{"compound": "ScCuS2", "space_group": "P3m1", "method": "SevenNet-0+D3(BJ) (machine-learned potential)", "formation energy [eV per atom]": -1.4}
{"compound": "indium gallium aluminum arsenide (InGa2Al2As5)", "space_group": "R3m, No. 160", "system": "(11-20)-oriented surface, 6.2 Å film", "method": "DFT (PBE)", "surface energy [J/m²]": 0.6}
{"compound": "ordered Sb2S1.5Te1.5", "system": "2D form", "method": "DFT (PBE)", "lattice constant a [Å]": 4.088, "lattice constant b [Å]": 7.305, "height between the outermost atoms [Å]": 7.236}
{"compound": "intermetallic Ti3Ag(111) slab", "space_group": "Pm-3m, No. 221", "system": "11.7 Å film", "method": "DFT (PBEsol)", "surface energy [J/m²]": 1.9}
{"compound": "Mo2Ta2SSe7", "space_group": "P3m1, No. 156", "system": "neutral point defect Vac(Ta) (next to 3 S and 3 Se), 36-atom cell, from the pure elements", "method": "PBE+D3(BJ)", "formation energy [eV]": 4.2}
{"compound": "intermetallic AuAg", "system": "film, in (11-20) orientation,, about 7 Å thick", "method": "DFT (PBE)", "remark": "doubtful", "density of states within about 0.2 eV of the Fermi level [states/eV per atom]": 0.342}
{"compound": "Li3TlK2I3Br3", "space_group": "Cm, No. 8", "method": "DFT (PBE)", "electron effective mass [electron masses]": 0.71}
{"compound": "hafnium silicon telluride", "space_group": "P4/nmm, No. 129", "system": "point defect Zr(Hf), 12.5% Zr", "method": "PBE+D3(BJ)", "density of states within about 0.4 eV of the Fermi level [states/eV per atom]": 0.194}
{"compound": "ruthenium cobalt silicide (RuCoSi2)", "space_group": "P2_1, No. 4", "system": "(001)-oriented surface, 4.6 Å film", "method": "DFT (PBEsol)", "mean distance to the nearest neighbour [Å]": 2.333, "distance between the film's outermost nuclei [Å]": 3.038, "shortest distance between two atoms [Å]": 2.264}
{"compound": "yttrium tribromide", "space_group": "C2/m, No. 12", "system": "2D form, 3 layers", "method": "PBE+D3(BJ)", "electron affinity [eV]": 3.6}
{"compound": "tolbachite (copper dichloride)", "method": "r²SCAN+D3(BJ)", "remark": "doubtful: a missing or small moment may come from starting with too little spin, or none", "lattice constant a [Å]": 6.823, "lattice constant b [Å]": 3.259, "lattice constant c [Å]": 6.497, "density [g/cm³]": 3.589, "mean distance to the nearest neighbour [Å]": 2.263, "β of the conventional cell [°]": 120.6, "expt.": "a = 6.904, b = 3.3, c = 6.824 Å (298 K, powder X-ray diffraction, on the paper's own axes), density 3.386 g/cm³ (anhydrous)"}
{"compound": "scandium vanadium silicide (ScVSi4)", "system": "film, in (110) orientation,, about 8 Å thick (on the ordered crystal's own axes), with Y for the outermost Sc", "method": "DFT (PBEsol)", "remark": "doubtful: the cells may differ in a second way, such as a distortion that only some of them made, so their differences needn't come from the stated change", "density of states within about 0.2 eV of the Fermi level [states/eV per atom]": 0.728, "spin polarisation near the Fermi level [%]": 1.30, "largest spin moment on one atom [μB]": 0.351}